Relaxed structures from a DFT study of 3C-SiC (F-43m) with Se on 1.56% of the C sites (7.6×10²⁰ cm⁻³); periodic array of neutral dopants, at the undoped r2SCAN lattice

They can include metastable forms, forms that only their symmetry keeps from distorting, and reference structures, such as a clean host or a free molecule. Many lattices were held, and may come from another functional.

A doped cell (63 C, 1 Se and 64 Si atoms), relaxed in r2SCAN on the undoped crystal's lattice:
128
Lattice="0 8.7134 8.7134 8.7134 0 8.7134 8.7134 8.7134 0" pbc="T T T"
C 1.095 1.123 1.123
C 3.269 3.269 1.09
C 5.444 5.445 1.09
C 7.59 7.619 1.123
Si 4.357 2.178 2.178
Si 6.535 4.357 2.178
Si 8.712 6.533 2.197
Si 10.894 8.715 2.197
C 3.269 1.09 3.269
C 1.096 3.268 3.268
C 5.446 3.268 3.268
C 3.269 5.445 3.266
C 7.623 5.445 3.269
C 5.446 7.617 3.268
C 9.803 7.624 3.27
C 7.623 9.804 3.272
Si 6.535 2.178 4.357
Si 4.357 4.357 4.357
Si 8.711 4.36 4.36
Si 6.539 6.533 4.36
Si 10.894 6.533 4.363
Si 8.711 8.715 4.363
Si 13.067 8.715 4.36
Si 6.536 10.891 4.357
Si 10.894 10.888 4.36
C 5.444 1.09 5.445
C 3.269 3.266 5.445
C 7.623 3.269 5.445
C 1.095 5.412 5.412
C 5.447 5.445 5.445
C 9.802 5.446 5.446
C 3.301 7.619 5.412
C 7.624 7.623 5.446
C 11.981 7.625 5.446
C 5.451 9.804 5.444
C 9.803 9.802 5.446
C 7.623 11.976 5.444
Si 8.712 2.197 6.533
Si 6.539 4.36 6.533
Si 10.894 4.363 6.533
Si 4.375 6.533 6.533
Si 8.714 6.535 6.535
Si 13.063 6.533 6.533
Si 6.542 8.715 6.533
Si 10.891 8.713 6.535
Si 15.23 8.715 6.533
Si 8.711 10.885 6.533
Si 13.067 10.888 6.533
Si 10.894 13.051 6.533
C 7.59 1.123 7.619
C 5.446 3.268 7.617
C 9.803 3.27 7.624
C 3.301 5.412 7.619
C 7.624 5.446 7.623
C 11.981 5.446 7.625
Se 1.089 7.624 7.624
C 5.449 7.624 7.624
C 9.803 7.624 7.624
C 14.156 7.624 7.624
C 3.301 9.836 7.63
C 7.624 9.802 7.625
C 11.981 9.802 7.623
C 5.446 11.981 7.631
C 9.803 11.978 7.624
C 7.59 14.125 7.63
Si 10.894 2.197 8.715
Si 8.711 4.363 8.715
Si 13.067 4.36 8.715
Si 6.542 6.533 8.715
Si 10.891 6.535 8.713
Si 15.23 6.533 8.715
Si 4.375 8.715 8.715
Si 8.714 8.713 8.713
Si 13.063 8.715 8.715
Si 6.539 10.888 8.715
Si 10.894 10.885 8.715
Si 15.222 10.918 8.722
Si 13.096 13.044 8.722
Si 8.712 13.051 8.715
Si 17.216 8.924 8.924
Si 11.102 15.038 8.924
C 7.623 3.272 9.804
C 5.451 5.444 9.804
C 9.803 5.446 9.802
C 3.301 7.63 9.836
C 7.624 7.625 9.802
C 11.981 7.623 9.802
C 5.447 9.804 9.804
C 9.802 9.802 9.802
C 14.154 9.804 9.804
C 7.623 11.979 9.804
C 11.982 11.976 9.804
C 9.797 14.125 9.836
Si 6.536 4.357 10.891
Si 10.894 4.36 10.888
Si 8.711 6.533 10.885
Si 13.067 6.533 10.888
Si 6.539 8.715 10.888
Si 10.894 8.715 10.885
Si 15.222 8.722 10.918
Si 8.711 10.888 10.888
Si 13.069 10.891 10.891
Si 17.418 10.918 10.918
Si 10.9 13.044 10.918
Si 13.096 15.24 10.918
C 7.623 5.444 11.976
C 5.446 7.631 11.981
C 9.803 7.624 11.978
C 7.623 9.804 11.979
C 11.982 9.804 11.976
C 9.796 11.981 11.981
C 14.159 11.981 11.981
C 11.982 14.158 11.986
Si 13.096 8.722 13.044
Si 10.9 10.918 13.044
Si 17.418 13.044 13.044
Si 15.222 15.24 13.044
Si 10.894 6.533 13.051
Si 8.712 8.715 13.051
Si 13.069 13.071 13.071
C 7.59 7.63 14.125
C 9.797 9.836 14.125
C 11.982 11.986 14.158
C 14.154 14.158 14.158
Si 11.102 8.924 15.038
Si 17.216 15.038 15.038
Si 13.096 10.918 15.24
Si 15.222 13.044 15.24
